Calculated properties

HSE06 gives CaRu2S5O [Cm] an average DOS within approximately ±0.4 eV of the Fermi level of 0.210 states/eV per atom.
r²SCAN gives bct In an average DOS within approximately ±0.4 eV of the Fermi level of 0.429 states/eV per atom and a maximum phonon frequency at Γ (simulation cell) of 115.0 cm^-1.
PBEsol gives orthorhombic ZrHf₂Sc₉ [Immm] (-2.25% uniaxial deformation along [010], cell otherwise fixed) an average DOS within approximately ±0.4 eV of the Fermi level of 1.430 states/eV per atom, an energy relative to the unstrained structure of 2.815 meV per atom and an applied uniaxial stress (σ > 0 for tension) of -2.140 GPa.
AM05 predicts that monoclinic ordered In₀.₅Ga₀.₅Al₂NAs₂ [Cm] has an average DOS within approximately ±0.4 eV of the Fermi level of 0.083 states/eV per atom.
LDA predicts that cubic Ga₄Mn [Im3̄m] ((111) biaxial strain, ε∥ = +2%, ε⊥ = 0) has an average DOS within approximately ±0.4 eV of the Fermi level of 0.366 states/eV per atom and a maximum site-projected spin moment of 1.517 Bohr magnetons. Measurements on Ga4Mn (Im-3m) find an ordered moment of 0.8 μB (for Mn, at 1.5 K, by neutron powder diffraction, on a polycrystal).
optB88-vdW predicts that monoclinic Ga₂AuPt₃Mg₄ [C2] has an average DOS within approximately ±0.4 eV of the Fermi level of 0.316 states/eV per atom.
vdW-DF-C09 gives antiperovskite ZnMn₃N [Pm3̄m] an average DOS within approximately ±0.4 eV of the Fermi level of 1.021 states/eV per atom, a spin polarization P close to the Fermi level of -16.30 % and a maximum site-projected spin moment of 2.709 Bohr magnetons. Measurements on ZnMn3N (Pm-3m) find an ordered moment of 1 μB (cubic, for Mn, 4.2 K, Mn II site).
SOGGA predicts that monoclinic ordered Ge₀.₈Sn₀.₁Si₀.₁ [Cm] has an average DOS within approximately ±0.4 eV of the Fermi level of 0.056 states/eV per atom.
optB88-vdW predicts that spinel V₂MgO₄ [Fd3̄m] ((001) biaxial strain, ε∥ = +3%, ε⊥ = 0) (remark: not the ground state) has an average DOS within approximately ±0.4 eV of the Fermi level of 0.635 states/eV per atom, a spin polarization P close to the Fermi level of 89.48 % and a maximum site-projected spin moment of 1.814 Bohr magnetons. When V2MgO4 (Fd-3m) is measured, the ordered moment is 0.47 μB (for V, the component along c, at a low temperature, by neutron diffraction, on a single crystal).
r²SCAN predicts that rhombohedral Bi₄S₃ [R3̄m] has an average DOS within approximately ±0.4 eV of the Fermi level of 0.139 states/eV per atom.
OFR2 gives epsilon-HfH₂ an average DOS within approximately ±0.4 eV of the Fermi level of 0.184 states/eV per atom.
r²SCAN gives orthorhombic Ru₆Mo₂CrSi₃ [Immm] (remark: doubtful: it relaxed to a cell whose proportions differ from the given one's by over 8%) an average DOS within approximately ±0.4 eV of the Fermi level of 0.699 states/eV per atom, a spin polarization P close to the Fermi level of 34.29 % and a maximum site-projected spin moment of 2.560 Bohr magnetons.
optB88-vdW predicts that Ca4Au4Bi3As [Imm2] has an average DOS within approximately ±0.4 eV of the Fermi level of 0.219 states/eV per atom.
PBEsol gives tetragonal B₇N₅Sb₂ [I4̄m2] an average DOS within approximately ±0.4 eV of the Fermi level of 0.175 states/eV per atom.
HSE12s predicts that orthorhombic MoTiSi₄C₆ [Pmm2] has an average DOS within approximately ±0.4 eV of the Fermi level of 0.156 states/eV per atom.
AM05 predicts that monoclinic Hg₄Mg₂S₃Se₃ [P2/m] has an average DOS within approximately ±0.4 eV of the Fermi level of 0.263 states/eV per atom.
PBEsol predicts that IrGe [Pnma] has an average DOS within approximately ±0.4 eV of the Fermi level of 0.530 states/eV per atom and a maximum phonon frequency at Γ (simulation cell) of 260.7 cm^-1.
r²SCAN gives trigonal Pb₂SiGe₂C [P3m1] an average DOS within approximately ±0.4 eV of the Fermi level of 0.162 states/eV per atom and a maximum phonon frequency at Γ (simulation cell) of 581.7 cm^-1.
HSE06 predicts that monoclinic Zr₂HfN [C2] has an average DOS within approximately ±0.4 eV of the Fermi level of 0.347 states/eV per atom and an alloy formation enthalpy from the P6322 parent compounds Hf₃N and Zr₃N of -0.984 meV per atom.
PBEsol predicts that orthorhombic CuCo₂Mn₂Zr [Imm2] (remark: not the ground state) has an average DOS within approximately ±0.4 eV of the Fermi level of 1.186 states/eV per atom, a spin polarization P close to the Fermi level of 7.25 %, a shear modulus (VRH average) of 76.39 GPa, an E_Hill of 201.8 GPa, a maximum phonon frequency at Γ (simulation cell) of 352.5 cm^-1 and a maximum site-projected spin moment of 1.193 Bohr magnetons.
PBEsol predicts that orthorhombic Cu₂AgAsTe₄ [Pmn2₁] has an average DOS within approximately ±0.4 eV of the Fermi level of 0.415 states/eV per atom.
r²SCAN+D3(BJ) gives ZrTi3P2Se4 [Pm] an average DOS within approximately ±0.4 eV of the Fermi level of 0.378 states/eV per atom, a maximum phonon frequency at Γ (simulation cell) of 399.4 cm^-1 and an alloy formation enthalpy from the R3̄m parent compounds Ti₂PSe₂ and Zr₂PSe₂ of 18.18 meV per atom.
LDA gives monoclinic Pt₂FeZr [C2/m] an average DOS within approximately ±0.4 eV of the Fermi level of 0.707 states/eV per atom, a spin polarization P close to the Fermi level of -80.80 % and a maximum site-projected spin moment of 2.018 Bohr magnetons.
HSE06 gives orthorhombic MoHfGe [Pnma] (biaxially strained by +3% in the (100) plane) an average DOS within approximately ±0.4 eV of the Fermi level of 0.339 states/eV per atom, an energy relative to the unstrained structure of 28.91 meV per atom and a half-trace of the in-plane stress tensor (compression negative) of 8.784 GPa.